[PBEsol] ScGaN2 in R-3m: formation energy = -1.13 eV/atom
[HSE06@PBE] Ga2BiLaO6 in R3, no. 146: calculated band gap = 4.16 eV
[PBE] NbW2S5Se, sheet, +1.5% uniaxial strain along a shortest lattice vector: density of states within about 0.2 eV of the Fermi level = 0.337 states/eV per atom, energy relative to the unstrained cell = 2.396 meV/atom, uniaxial stress, positive in tension = 1.718 N/m
[PET-MAD-S 1.6 (machine-learned potential)] Zn2HgCdS4 in P3m1, no. 156, -2% (0001) biaxial strain: volume = 22.0 Å³/atom
[PBEsol+D3] trigonal Te, uniaxial [11-20] strain of +0.8%: energy relative to the unstrained cell = 0.331 meV/atom, uniaxial stress, positive in tension = 0.387 GPa
[PBE] WN2 in P-6m2, no. 187, uniaxial [1-100] strain of -1%: energy relative to the unstrained cell = 1.617 meV/atom, uniaxial stress, positive in tension = -5.151 GPa
[GFN1-xTB (tight binding)] Bi3Se4 in R-3m, no. 166: volume = 25.8 Å³/atom; vs experimental value: volume = 29.67 Å³/atom (diffraction)
[LDA] AgMn3N in P-4m2, no. 115: net magnetic moment = 0.00 μB/atom
[GFN1-xTB (tight binding)] Ti3ZrO8 in C222, no. 21 (remark: doubtful): mean electron effective mass = 1.25 m_e
[PET-OMat-S (machine-learned potential)] CuPt-ordered GaInSb2 (remark: without LO-TO splitting): highest zone-center phonon frequency = 193 cm-1
[PBEsol] CuVCl2F in C2/m, no. 12, 6 GPa (remark: doubtful: it relaxed to a cell whose proportions differ from the given one's by over 8%): net magnetic moment = 0.00 μB/atom
[PBEsol] MgZnAsF in P3m1, at 6 GPa: volume = 18.3 Å³/atom